Simulation summary

crystal	space group	system	functional	remark	result	measured
TiRh₃	No. 221	at the lattice parameters of HfRh₃	BLYP	-	density of electronic states g(E) within roughly 0.2 eV on either side of the Fermi level 0.995 states/eV per atom; average electron speed at the Fermi level 3.839 10⁵ m/s	-
RbLaO2	R-3m	-	DFT-PBEsol	without LO-TO splitting	highest Γ-point phonon frequency 411 cm-1	-
CsCl-type LaTl	-	-	DFT-PBEsol	without LO-TO splitting	highest Γ-point phonon frequency 76 cm-1	-
Ta3TiC4	P4/mmm	-	DFT-PBEsol	-	a-axis lattice constant 3.118 angstrom; lattice parameter c 8.815 angstrom; density 12.37 g/cc; avg. NN distance r_NN 2.172 angstrom	-
KO₃Br	No. 160	(0001) in-plane biaxial strain of +2.4%	DFT-r2SCAN	-	V/N 17.1 A^3/atom	unstrained KO3Br (R3m): volume = 16.95 Å³/atom (diffraction)
AlBAs2	P-4m2	-	PBE0	-	calculated bandgap 2.11 eV	-
Mg2Si	Fm-3m	+1.5% uniaxial strain along [001]	DFT-PBEsol	-	K_0 54 GPa	unstrained Mg2Si (Fm-3m): bulk modulus = 55 GPa (Voigt average from measured stiffnesses)
MoW₂	No. 139	-	DFT-PBEsol	-	V/N 15.6 A^3/atom	-
fluorite-type SnO₂	No. 225	-	WC	doubtful: it includes the strain energy of another functional's geometry	E − E_rutile 222.0 meV/atom	-
CaMg₂SbAs	No. 156	superlattice with a 3 + 3 repeat	PET-OMAD-S (machine-learned potential)	-	V/N 25.3 A^3/atom	-
CdPdF₆	No. 148	-	DFT-PBEsol	-	calculated bandgap 1.78 eV	-
C15 ZrZn2	Fd-3m	-	DFT-r2SCAN	doubtful	electron-phonon resistivity at 300 K 89.0 μΩ-cm	-
NaMgAs	No. 129	(001) in-plane biaxial strain of +2%	GW (G0W0 from PBE)	-	calculated bandgap 1.80 eV	-
α-LiAlO₂	-	(112̄0) in-plane biaxial strain of -0.8%	DFT-PBEsol	-	longitudinal wave velocity of the polycrystalline aggregate 9.442 km s⁻¹; polycrystalline transverse sound velocity 5.734 km s⁻¹; Debye temperature (elastic) 944.9 K	unstrained LiAlO2 (phase not stated): Debye temperature = 676 K (calorimetric, low-temperature heat capacity)
HgZn₂S₃	No. 119	-	PET-OMat-S (machine-learned potential)	doubtful	isotropic average of the lattice thermal conductivity tensor at 300 K 2.973 W/m-K; lattice thermal conductivity κ_⊥ (normal to c) at 300 K 3.667 W/m-K; mean phonon thermal conductivity κ_ph at 300 K, excluding phonon-isotope scattering 3.047 W/m-K	-
TiTaRu2	P4/mmm	-	DFT-PBEsol	-	single-crystal elastic constant C13 218.8 GPa; single-crystal elastic constant C33 323.2 GPa; single-crystal elastic constant C44 93.88 GPa; Drude plasma energy ħω_p averaged over directions 4.803 eV; free-carrier plasma energy in the ab plane 4.711 eV; Drude plasma energy ħω_p along the c axis 4.982 eV	-
cubic Laves phase LaAl₂	No. 227	-	LAK	-	V/N 23.0 A^3/atom	-
RuNbN2	P-3m1	on the lattice of TaNbN2	DFT-PBEsol	-	density of electronic states g(E) within roughly 0.2 eV on either side of the Fermi level 0.803 states/eV per atom	-
Hf₂Au	No. 139	-	PET-OMat-S (machine-learned potential)	-	ΔH_f -0.45 eV/atom	-
L12 MgAg₃	-	(001) in-plane biaxial strain of -2.4%	DFT-PBEsol	doubtful: the k-mesh, or the interpolation on it, may be too coarse	electron-phonon resistivity at 300 K 3.0 μΩ-cm	-
RuWMo₂	No. 225	-	DFT-r2SCAN	-	ΔH_f 0.21 eV/atom	-
ordered In₀.₅Al₀.₅N	No. 156	-	DFT-r2SCAN	-	ΔH_f -0.73 eV/atom	-
fluorite CdF₂	-	at 3 gigapascals	DFT-PBEsol	-	direction-averaged hole mass m_h (harmonic mean) 2.762 m0	-
AlB2-type HfB₂	-	-	DFT-PBEsol	-	a-axis lattice constant 3.128 angstrom; lattice parameter c 3.446 angstrom; density 11.38 g/cc; avg. NN distance r_NN 2.036 angstrom; Hf–neighbour distance averaged over the 12 closest atoms 2.496 angstrom	a = 3.142, c = 3.474 Å (C32, Hf-rich), density = 11.2 g/cm³ (AlB2 type, X-ray density)
Li	Im-3m	-	rSCAN	-	density of electronic states g(E) within roughly 0.2 eV on either side of the Fermi level 0.445 states/eV per atom; average electron speed at the Fermi level 9.195 10⁵ m/s	-
rock-salt ScN	Fm-3m	-	WC	-	density of electronic states g(E) within roughly 0.4 eV on either side of the Fermi level 0.040 states/eV per atom	-
wurtzite ZnS	-	at 5 gigapascals	DFT (LDA)	-	effective mass of electrons 0.18 m0	ZnS (P63mc) at ambient pressure: electron mass = 0.28 m_e (experimental value quoted from Madelung's 1992 compilation)
ordered BeTe₀.₅Se₀.₅	No. 115	-	DFT-PBEsol	-	isotropic shear modulus μ (Hill approximation) 46.05 GPa; Young's modulus (Voigt–Reuss–Hill average) 112.8 GPa; highest zone-center phonon frequency of the computed cell 590.0 cm-1; ΔE_mix vs. F4̄3m BeTe and F4̄3m BeSe 37.38 meV/atom; Poisson's ratio (Voigt–Reuss–Hill average) 0.225; longitudinal wave velocity of the polycrystalline aggregate 5.203 km s⁻¹	-
Zr₂HfC₃	No. 164	-	DFT-PBEsol	-	ΔH_f -0.96 eV/atom	-
BaS3	P-421m	-	DFT-PBEsol	-	V/N 23.8 A^3/atom	BaS3 (P21212): volume = 24.16 Å³/atom (diffraction)
gamma-TiAl	-	at 5 gigapascals	vdW-DF-cx	-	density of electronic states g(E) within roughly 0.2 eV on either side of the Fermi level 0.874 states/eV per atom; average electron speed at the Fermi level 3.804 10⁵ m/s; Drude plasma energy ħω_p averaged over directions 5.054 eV; free-carrier plasma energy in the ab plane 5.230 eV; Drude plasma energy ħω_p along the c axis 4.683 eV; product of resistivity and electron mean free path, averaged over directions 8.378 10⁻¹⁶ Ω m²	-
TiAgAl₂	No. 187	-	DFT-r2SCAN	-	calculated bandgap 0.00 eV	-